Computed values

* tr3-calcium disilicide, (0001) plane strained biaxially by -1.2%: DFT-PBEsol a 3.764 Å, lattice parameter c 15.74 Å, calculated density 2.483 g/cm³, average nearest-neighbor distance 2.604 Å, shortest Si–neighbor distance in the first coordination shell 2.384 Å, maximum distance from Si to its first-shell neighbors 2.384 Å; vs observed: unstrained CaSi2 (3-layer polytype, R-3m): a = 3.825, c = 15.882 Å (powder X-ray diffraction); unstrained CaSi2 (hexagonal, R-3m): density 2.456 g/cm³